First-principles data

Ba2CuSi2O7 in P-421m, at 2 GPa by r²SCAN → V/N 15.0 Å^3/atom; vs measured: Ba2CuSi2O7 (P-421m) at ambient pressure: volume 15.19 Å³/atom (diffraction)
Ni₅Co in Cmmm by MEAM (force field) → V/N 11.0 Å^3/atom
ZnAu₃Y₄ in P4/mmm, -3% equibiaxial strain in (001) by HSE06 → V/N 22.5 Å^3/atom
C₁₂H₁₄MnN₄O₁₄ in P-1, at a pressure of 1.5 GPa by r²SCAN+rVV10 → V/N 8.6 Å^3/atom; vs measured: C12H14MnN4O14 (P-1) at ambient pressure: volume 9.99 Å³/atom (297 K, diffraction)
ordered In₀.₅Ga₀.₅N in P-3m1 by GGA-PBEsol → V/N 11.0 Å^3/atom
Cu₅U in F-43m by r²SCAN-L → V/N 14.4 Å^3/atom
Pt₄LaSi in Cmmm by GGA-PBEsol → V/N 17.7 Å^3/atom
Ru2CoNiAl4 in P4/mmm, P4/mmm order with 100% unlike pairs by GGA-PBEsol → V/N 12.3 Å^3/atom
SiC in P3m1, uniaxially strained by +2% along [1-100] by LDA → V/N 10.3 Å^3/atom; vs measured: unstrained SiC (R3m): volume 10.35 Å³/atom (diffraction)
PtCo3 in Imm2 by PET-OMat-S (machine-learned potential) → V/N 12.2 Å^3/atom
Mg6Si2NF in Fm-3m, -1.6% biaxial strain in the (111) plane by LDA → V/N 14.7 Å^3/atom
YIrAgAl5 in C2/m, -2% uniaxial strain along [010] by SevenNet-0 (machine-learned potential) → V/N 18.4 Å^3/atom